Computed values

DFT-LDA run on ZrTi2VSi4 (zirconium titanium vanadium silicide) (space group Pmm2, #25), under 4 GPa finished: volume = 14.3 Å³ per atom
r2SCAN+D3(BJ) run on In3AlGa2P6 (space group P31m), +2% biaxial strain in the (0001) plane (remark: without LO-TO splitting) finished: top optical phonon = 413 cm⁻¹
PBE+D3(BJ) run on MoSTe (space group P-3m1, #164) finished: volume = 20.5 Å³ per atom
GGA-PBE run on hexagonal close-packed rhenium, uniaxial [1-100] strain of +1.6%, laterally clamped (remark: without LO-TO splitting) finished: top optical phonon = 112 cm⁻¹
GFN1-xTB (tight binding) run on hcp titanium, under biaxial strain of +0.8% in the (0001) plane finished: volume = 18.5 Å³ per atom [observed: unstrained Ti (P63/mmc): volume 17.64 Å³/atom (diffraction)]
GGA-PBEsol run on PtPb3Se3Te (space group P4/mmm, #123) finished: energy of formation = -0.19 eV per atom
DFT-LDA run on lithium copper vanadate (LiCuVO4) (space group Imma, #74) (remark: doubtful: the cell isn't fully relaxed) finished: net moment = 0.00 μB per atom [observed: saturation moment per atom 0.1643 μB (single crystal, in a saturating field, along c, 1.3 K, pulsed-field magnetisation)]
DFT-LDA run on ScPd2In intermetallic (space group Fm-3m, #225), keeping the ScAg2In lattice finished: calculated band gap = 0.00 eV
GGA-PBEsol run on CuPt-ordered InGaP2 (space group R3m) finished: lowest optical phonon at the zone centre (negative if imaginary) = 62.13 cm⁻¹
r2SCAN meta-GGA run on Ti2InN (titanium indium nitride) (space group P6_3/mmc, #194), under uniaxial strain of +1.5% in the [0001] direction finished: volume = 14.4 Å³ per atom
MACE-MPA-0+D3(BJ) (machine-learned potential) run on GaAlO3 (gallium aluminum oxide) (space group R32, #155), R32 chemical order, 29% hetero-pairs finished: volume = 9.2 Å³ per atom
MACE-MPA-0 (machine-learned potential) run on AlB7P8 (space group Imm2, #44) (remark: doubtful: it includes the strain energy of another functional's geometry) finished: energy of formation = 0.18 eV per atom
PBE+D3(BJ) run on NbWMo2S8 (niobium tungsten molybdenum sulfide) (space group P3m1, #156), under uniaxial strain of +0.75% in the [1-100] direction finished: volume = 17.7 Å³ per atom
r2SCAN meta-GGA run on Li7Mg intermetallic (space group P-6m2, #187) finished: density of states within about 0.2 eV of the Fermi level = 0.459 states/eV per atom
PET-OMat-S (machine-learned potential) run on W2CoNi intermetallic (space group Pmmm, #47) finished: volume = 13.3 Å³ per atom
DFT-LDA run on NaLaMn2O6 (sodium lanthanum manganese oxide) (space group P4/mmm, #123), nonmagnetic calculation (remark: doubtful: it includes the strain energy of another functional's geometry) finished: energy relative to the ferromagnetic start = 282.0 meV per Mn atom